## WMo2N3 (space group P-3m1), biaxial ε∥ = +2%, (0001) plane
optB88-vdW results
electronic density of states near the Fermi level (within about 0.4 eV): 0.467 states/eV per atom

## Pb6C5Ge (space group P31m)
MACE-MPA-0 (machine-learned potential) results
shear modulus (VRH average): 33.09 GPa
modulus of elasticity (Hill average): 85.63 GPa
C11: 111.1 GPa
C12: 50.89 GPa
C13: 39.24 GPa
C33: 143.5 GPa

## h-GaTe
rev-vdW-DF2 results
K0: 24 GPa
experiment: GaTe (C2/m): bulk modulus 30 GPa (lattice constants under pressure)

## Ge3Sn (space group P-4m2), -2.4% uniaxial strain along [110]
PET-OMAD-S (machine-learned potential) results
volume: 25.4 Å³ per atom

## ordered AlSb0.75As0.25 (space group P-43m)
PBEsol results
directionally averaged hole effective mass (harmonic mean): 0.161 m_e

## In2GaN3 (space group P3m1)
LDA results
lattice parameter a: 3.386 Å
c: 16.62 Å
density: 6.870 g/cc
average distance from each atom to its closest neighbor: 2.028 Å
shortest In–X distance (X in the first shell): 2.101 Å
longest center-to-vertex distance in the In coordination polyhedron: 2.157 Å

## ordered W0.25Mo0.75S2 (space group Pmm2)
HSE06@PBE results
calculated direct band gap: 1.992 eV

## ordered Ga0.6Al0.4P0.6Sb0.4 (space group R3m), in the unit cell of Ga3Al2As3Sb2
PBE results
remark: doubtful
electronic density of states near the Fermi level (within about 0.2 eV): 0.034 states/eV per atom

## SnTiS2Se2, two-dimensional crystal
SevenNet-0 (machine-learned potential) results
formation energy per atom: -0.81 eV per atom

## Ti3MoCN (space group Imm2), +1.5% uniaxial strain along [010]
PBE results
volume: 13.1 Å³ per atom

## GeSiO4 (space group I-4), -1.2% biaxial strain in the (110) plane
revTPSS results
me*: 0.54 m_e

## TiVO4 (space group Pmn21)
PBEsol results
volume: 10.9 Å³ per atom

## ordered Hg0.5Mg0.5S (space group P3m1), uniaxial strain ∥ [0001]: +1%
PBE results
remark: doubtful
average high-frequency dielectric constant: 6.592
orientationally averaged refractive index in the long-wavelength limit: 2.567

## PbV3O4F6 (space group Fm-3m)
r²SCAN results
largest local spin magnetic moment μ_spin: 1.130 μB

## ordered Sr0.5Ca0.5RuO3 (space group I-42m)
LDA results
remark: doubtful: it includes the strain energy of another functional's geometry
formation energy per atom: -2.22 eV per atom

## IrAsS (space group Pmn21), in the unit cell of IrPS
LDA results
average distance from each atom to its closest neighbor: 2.275 Å
average distance from the As site to its 4 nearest neighbors: 2.339 Å

## Ru3Cu2NiAl6 (space group Cmmm)
PET-OMat-S (machine-learned potential) results
volume: 13.2 Å³ per atom

## ordered W0.75Mo0.25SSe (space group P3m1)
HSEsol results
calculated bandgap energy: 1.22 eV

## rammelsbergite (NiAs2), biaxial ε∥ = -0.8%, (001) plane
PBEsol results
electronic density of states near the Fermi level (within about 0.2 eV): 0.385 states/eV per atom
strain energy: 1.373 meV atom⁻¹
average in-plane stress (tensile positive): -1.651 GPa

## CuCo2Ni (space group P3m1)
PET-OMat-S (machine-learned potential) results
volume: 11.0 Å³ per atom

## Ir2PtNiSi4 (space group Pm)
PBE results
electronic density of states near the Fermi level (within about 0.2 eV): 0.244 states/eV per atom

## Na2Zn2O3 (space group P21/c), -1.2% biaxial strain in the (100) plane
HSE06@PBE results
calculated direct band gap: 2.840 eV

## tetragonal ZrOS (space group P4/nmm)
LDA results
directionally averaged hole effective mass (harmonic mean): 0.468 m_e

## BeHgS2 (space group R3m)
PBE results
remark: doubtful
average high-frequency dielectric constant: 7.693
orientationally averaged refractive index in the long-wavelength limit: 2.774